Computed values

crystal	symmetry	system	measured	theory	atomic volume [A^3/atom]
AuGaSe2	P1	-	-	rev-vdW-DF2	25.0
Sn$_{3}$SSe$_{3}$Te$_{2}$	P3m1, No. 156	-	-	BEEF-vdW	30.8
CdHg3STe3	Amm2	-0.8% biaxial strain in the (001) plane	-	Stillinger-Weber (force field)	31.1
HfPd$_{6}$Cd	P4/mmm, No. 123	-	-	r²SCAN+SOC	15.9
ScInZnSe$_{3}$	Cmcm, No. 63	+1% (010) biaxial strain	-	r²SCAN+rVV10	24.4
CaLaLuZn	I4/mmm	-	-	DFT-PBEsol	29.2
LaZn2Al2	P4/mmm	-	LaZn2Al2 (I4/mmm): volume 20.29 Å³/atom (diffraction)	optPBE-vdW	20.3
Co$_{4}$Al$_{3}$Ge	P4/mmm, No. 123	-	-	DFT-r2SCAN	11.5
CsIrTe2	R-3m	-	-	r²SCAN+D3(BJ)-ATM	30.5
Mg$_{6}$ZnO$_{7}$	Immm, No. 71	-	-	PET-OMAD-S (machine-learned potential)	9.4
Ta4Cr3	P6/mmm	+1.2% uniaxial strain along [0001]	-	DFT-PBEsol	15.2
GaScGe$_{2}$O$_{7}$	C2, No. 5	-	-	DFT-r2SCAN	11.7